Sr2HfZrO6 in Amm2, at 12 GPa by GGA-PBE → volume 13.4 Å³ per atom
alpha-zirconium monosilicide by r²SCAN → volume 17.7 Å³ per atom [experiment: volume = 17.41 Å³/atom (diffraction)]
magnesium monoxide in Fm-3m, #225 by rigid-ion Morse (force field) → volume 9.5 Å³ per atom [experiment: volume = 9.33 Å³/atom (diffraction)]
elemental iron in I4/mmm, #139, +2.4% strain applied along the [001] axis by GGA-PBE → volume 11.0 Å³ per atom [experiment: unstrained Fe (Im-3m): volume = 11.70 Å³/atom (8 K, diffraction)]
Ag2NiSn in Pmn21, #31, -1.6% equibiaxial strain in (010) by GGA-PBEsol → volume 16.0 Å³ per atom
CdZn3S4 in P3m1, #156 by GGA-PBEsol → volume 20.5 Å³ per atom
LiAsF4 in Cmmm, at 8 GPa by BLYP → volume 11.7 Å³ per atom
Ge2BiSb3Te8 in Cm by GGA-PBEsol → volume 31.9 Å³ per atom
h-boron nitride in P63/mmc, #194, +2.4% strain applied along the [1-100] axis by DFT-LDA → volume 8.9 Å³ per atom [experiment: unstrained BN (P63/mmc): volume = 9.04 Å³/atom (diffraction)]
Al3BN4 in P-43m, #215 by DFT-LDA → volume 9.0 Å³ per atom
LiAgB2C2 in P-3m1, #164 by PET-OMat-S (machine-learned potential) → volume 8.9 Å³ per atom
ilmenite cadmium metatitanate in R-3, #148 by WC → volume 11.8 Å³ per atom [experiment: volume = 11.85 Å³/atom (diffraction)]
Zn2SnGeO6 in R3, #146, +0.75% equibiaxial strain in (0001) by MACE-MPA-0 (machine-learned potential) → volume 11.2 Å³ per atom
half-Heusler TiCoSb in F-43m, -1.2% uniaxial strain along [110] by r²SCAN → volume 16.6 Å³ per atom
Pb3Si4C5Ge2 in Cm, #8 by GGA-PBEsol → volume 16.7 Å³ per atom
Mg4SnSiO8 in P3m1, #156, +1.5% strain applied along the [0001] axis by DFT-LDA → volume 11.1 Å³ per atom
KY2AgO4 in C2/m, #12 by GGA-PBEsol → volume 14.8 Å³ per atom
tetrabromogermane in P21/c, #14, under 2 GPa pressure by MACE-MPA-0+D3(BJ) (machine-learned potential) → volume 30.6 Å³ per atom [experiment: GeBr4 (P21/c) at ambient pressure: volume = 34.68 Å³/atom (93 K, diffraction)]
carborundum in P3m1, #156, under 0.5 GPa pressure by DFT-LDA → volume 10.4 Å³ per atom [experiment: SiC (R3m) at ambient pressure: volume = 10.33 Å³/atom (diffraction)]
In2AlP2Sb in Imm2, #44 by r²SCAN → volume 26.7 Å³ per atom
MoRu in P-6m2, #187 by GGA-PBE → volume 14.7 Å³ per atom
CaSnZnO3 in P4mm, #99 by rev-vdW-DF2 → volume 15.6 Å³ per atom
Sn2Ge3Te5 in Cm, #8, +2.4% equibiaxial strain in (001) by PET-MAD-S 1.6 (machine-learned potential) → volume 30.0 Å³ per atom
SnBiSbS4 in I-4m2 by PET-OMAD-S (machine-learned potential) → volume 24.5 Å³ per atom
O2-LiCoO2 in P63mc by GGA-PBE → volume 8.3 Å³ per atom [experiment: LiCoO2 (R-3m): volume = 8.04 Å³/atom (298 K, diffraction)]
Ga3AlAs4 in P-4m2, #115 by DFT-LDA → volume 22.2 Å³ per atom
RbKCuBr4 in I-4m2, #119 by PET-OMat-S (machine-learned potential) → volume 39.7 Å³ per atom
HfO2 in I41/amd by GGA-PBEsol → volume 29.7 Å³ per atom [experiment: HfO2 (P21/c): volume = 11.53 Å³/atom (diffraction)]
zinc-blende CdTe in F-43m by GGA-PBE → volume 36.3 Å³ per atom [experiment: volume = 34.01 Å³/atom (diffraction)]
hcp Hf in P63/mmc by TPSS → volume 21.9 Å³ per atom [experiment: volume = 22.35 Å³/atom (diffraction)]
HfTi2ZrN4 in P2/m, #10 by AM05 → volume 10.5 Å³ per atom
Sc2Ge2Te5 in P-3m1, #164, +1% strain applied along the [1-100] axis by rev-vdW-DF2 → volume 28.7 Å³ per atom